Computed values

Calculations on collapsed tetragonal calcium iron arsenide [I4/mmm] (-2.4% biaxial (110) strain at constant perpendicular cell length) with TPSS yield a D(E) averaged from about 0.2 eV below to about 0.2 eV above E_F of 0.500 states/eV per atom, a strain energy of 14.31 meV per atom and an avg. in-plane stress (+ = tension) of -6.232 GPa.

With PET-OMAD-S (machine-learned potential), we obtain for bcc gold a single-crystal elastic constant C11 of 155.9 GPa, a single-crystal elastic constant C12 of 169.2 GPa and a single-crystal elastic constant C44 of 57.31 GPa.

With PBE+D4, we obtain for Ga₇P₄Sb₃ [Cm] (Cm ordering, 33% unlike pairs) (remark: doubtful: it includes the strain energy of another functional's geometry) an E_f of -0.20 eV per atom.

With TPSS, we obtain for HfZrV₂S₈ [P2/m] (shear strain of +2.25% between the [010] and [100] directions) a D(E) averaged from about 0.4 eV below to about 0.4 eV above E_F of 0.462 states/eV per atom, a spin polarization near E_F of 74.62 % and a maximum atom-resolved spin moment of 1.097 Bohr magnetons.

With LDA, we obtain for cubic strontium titanium oxide [Pm3̄m] ([001] axis strained uniaxially by -2%) (remark: without LO-TO splitting) a highest phonon wavenumber at q = 0 (without LO–TO splitting) of 607 cm^-1. As measured, unstrained SrTiO3 (cubic perovskite, Pm-3m) has a highest zone-centre phonon of 546 cm⁻¹ (earlier experimental reports).

With PBEsol, we obtain for YCuOS [Pmm2] (biaxially strained by +2.4% in the (001) plane) an a of 3.910 Å, a lattice constant b of 4.335 Å, a cell parameter along the c axis of 3.995 Å, a ρ of 4.917 g cm⁻³, a mean NN distance of 2.193 Å and a min. S–1NN distance of 2.369 Å.

Calculations on ScInBN₃ [P3̄m1] with PBE yield a lowest zone-center optical phonon frequency (negative if imaginary) of -547.3 cm^-1.

Calculations on CSi2 [Cm] with PBEsol yield a D(E) averaged from about 0.4 eV below to about 0.4 eV above E_F of 0.167 states/eV per atom.

With EAM (force field), we obtain for Co₂NiCu [Pmm2] (biaxially strained by -1.2% in the (001) plane) a volume of 11.1 Å³ per atom.

Calculations on CrGa₄ [C2/m] with PBEsol yield a magnetization M of 0.00 μ_B/atom.

Calculations on CSi₇ [P4̄3m] with GFN1-xTB (tight binding) yield a bulk modulus B_0 of 106 GPa.

With PBEsol, we obtain for ZnAl₂SiN₄ [Pm] an E_f of -1.14 eV per atom.

With PBEsol, we obtain for NaAuO [Cmme] (remark: doubtful) a hole effective mass (harmonic mean over directions) of 1.454 m_e.

Calculations on SnSi₃C₄ [P4̄3m] ([111] axis strained uniaxially by +1%) with PBEsol yield a strain energy of 1.511 meV per atom and a longitudinal stress in uniaxial tension (+) or compression (−) of 4.246 GPa.

Calculations on Ge₃Si [P6₃mc] (biaxially strained by -0.8% in the (0001) plane) with GFN1-xTB (tight binding) (remark: without LO-TO splitting) yield a highest phonon wavenumber at q = 0 (without LO–TO splitting) of 332 cm^-1.

With PBE0@PBE, we obtain for Ag₂Na₂Cl₃Br [Pmm2] (biaxially strained by +1.6% in the (001) plane) a calculated min. direct gap of 4.439 eV.

With PW91, we obtain for Cu₆AlGa [Pmm2] (cell parameters taken from Cu₆AlSn) a D(E) averaged from about 0.2 eV below to about 0.2 eV above E_F of 0.337 states/eV per atom.

With PBEsol+D3(BJ), we obtain for wurtzite lithium fluoride (biaxially strained by +1% in the (0001) plane) a calculated min. direct gap of 7.428 eV. When unstrained LiF (Fm-3m) is measured, the band gap is 13.7 eV (single crystal, direct).

Calculations on monoclinic dicopper tin trisulfide (biaxially strained by -1.2% in the (001) plane) with r²SCAN yield a volume of 19.7 Å³ per atom. In experiments on unstrained Cu2SnS3 (Cc), the volume is 20.06 Å³/atom (293 K, diffraction).

With rev-vdW-DF2, we obtain for ferrous selenide (FeSe) [Pnma] a ρ of 8.015 g cm⁻³, a mean NN distance of 2.334 Å, an a of 5.382 Å, a lattice constant b of 3.534 Å, a cell parameter along the c axis of 5.874 Å and a shortest distance between iron and a neighbouring atom of 2.334 Å. In the lab, FeSe (P4/nmm) shows a density of 6.7 g/cm³ (300 K).

Calculations on β-quartz silicon dioxide ([11̄00] axis strained uniaxially by +3%) with PBEsol yield a volume of 14.2 Å³ per atom. In experiments on unstrained SiO2 (P6222), the volume is 13.23 Å³/atom (diffraction).

Calculations on Cd₂Zn₂S₃Se [R3m] ([0001] axis strained uniaxially by -1.5%) with r²SCAN yield an electron effective mass of 0.16 m_e.

Calculations on PbSrRu₂O₆ [P4mm] with r²SCAN (remark: doubtful: it includes the strain energy of another functional's geometry) yield an E_f of -1.56 eV per atom.

With mBJ, we obtain for BaPbTi₂O₆ [Amm2] an electron effective mass of 1.02 m_e.

With rigid-ion Morse (force field), we obtain for Ca₂SnZrO₆ [Fm3̄m] (at 15 gigapascals) a volume of 12.5 Å³ per atom.

Calculations on HfZr4N5 [I4/m] with PBE yield a D(E) averaged from about 0.2 eV below to about 0.2 eV above E_F of 0.319 states/eV per atom.

With PET-OMat-S (machine-learned potential), we obtain for La₂MnSnO₆ [C2/m] (under uniaxial strain of +2% in the [100] direction, other dimensions fixed) a strain energy of 3.128 meV per atom and a longitudinal stress in uniaxial tension (+) or compression (−) of 3.494 GPa.

Calculations on GaBiO₄ [P3₁21] with MACE-MPA-0 (machine-learned potential) yield a volume of 16.5 Å³ per atom.

With B3LYP, we obtain for Si₅C₃ [P4̄3m] a calculated E_g of 0.00 eV.

With PBE, we obtain for zinc-blende ZnS [F4̄3m] a low-frequency dielectric constant of 9.4. As measured, it has a static permittivity of 8.9 (300 K, oscillator fit to infrared reflectivity).

Calculations on Mg2PdAg [P4/mmm] (+3.6% biaxial strain in the (110) plane) with PET-OMat-S (machine-learned potential) yield a lowest zone-center optical phonon frequency (negative if imaginary) of 73.58 cm^-1.

With LDA, we obtain for Pb₂SSe [P4/mmm] an E_f of -0.55 eV per atom.